Calculated properties

formula	space group	case	measured	theory	remark	result
MgScLuGe$_2$	#65	on the lattice of MgCeLuGe2	-	DFT-PBE	-	density of states within about 0.2 eV of the Fermi level 0.314 states/eV per atom
fluorite-type LuH2	Fm-3m	-	-	DFT-PBE	-	density of states within about 0.2 eV of the Fermi level 0.193 states/eV per atom; mean Fermi velocity 7.245 10⁵ m/s
Pb$_2$TiTaO$_6$	#225	at 4 GPa	-	DFT-r2SCAN	-	density of states within about 0.2 eV of the Fermi level 0.272 states/eV per atom
FeAu$_2$Ni	#123	-	-	WC	-	density of states within about 0.2 eV of the Fermi level 0.718 states/eV per atom; mean Fermi velocity 3.913 10⁵ m/s; spin polarisation near the Fermi level -45.16 %; largest spin moment on one atom 2.845 μB
CuO	#131	-	CuO (C2/c): shear modulus = 47 GPa (polycrystal, measured elastic data extrapolated to full density), Young's modulus = 125 GPa (polycrystal, measured elastic data extrapolated to full density)	DFT-PBEsol	-	density of states within about 0.2 eV of the Fermi level 0.557 states/eV per atom; mean Fermi velocity 2.983 10⁵ m/s; shear modulus (Hill average) 23.35 GPa; Young's modulus (Hill average) 66.87 GPa; elastic constant C11 220.9 GPa; elastic constant C12 87.99 GPa
Be	#194	+0.8% biaxial strain in the (0001) plane	-	DFT-PBEsol	-	density of states within about 0.2 eV of the Fermi level 0.068 states/eV per atom; energy relative to the unstrained cell 0.646 meV/atom; mean in-plane stress, positive in tension 2.668 GPa
ScBi$_2$RuO$_6$	#146	-	-	DFT-r2SCAN	-	density of states within about 0.2 eV of the Fermi level 0.399 states/eV per atom; spin polarisation near the Fermi level -99.99 %; largest spin moment on one atom 0.807 μB
rhombohedral Sb	#166	-	-	PBE+D3(BJ)	doubtful	density of states within about 0.2 eV of the Fermi level 0.075 states/eV per atom; energy relative to the Pm-3m structure -39.11 meV/atom
CoNiGeSi	P4mm	-	-	DFT (LDA)	doubtful	density of states within about 0.2 eV of the Fermi level 0.484 states/eV per atom
SiSn	#6	-	-	DFT-r2SCAN	doubtful	density of states within about 0.2 eV of the Fermi level 0.044 states/eV per atom
WVC2	Pmm2	-1.5% biaxial strain in the (100) plane	-	DFT-r2SCAN	-	density of states within about 0.2 eV of the Fermi level 0.688 states/eV per atom; mean Fermi velocity 3.190 10⁵ m/s; energy relative to the unstrained cell 10.32 meV/atom; mean in-plane stress, positive in tension -11.31 GPa
GaBNP	P3m1	-	-	PBE+D3(BJ)	-	density of states within about 0.2 eV of the Fermi level 0.219 states/eV per atom
ReSSe	-	sheet	-	r2SCAN+SOC	-	density of states within about 0.2 eV of the Fermi level 0.294 states/eV per atom
ζ′-Au$_5$Sn	-	+2% uniaxial strain along [11-20]	-	RPBE	-	density of states within about 0.2 eV of the Fermi level 0.284 states/eV per atom
HfZrMo$_4$	#216	at 10 GPa	-	WC	-	density of states within about 0.2 eV of the Fermi level 0.530 states/eV per atom
GePb$_3$C$_3$Sn	#6	-	-	LAK	-	density of states within about 0.2 eV of the Fermi level 0.150 states/eV per atom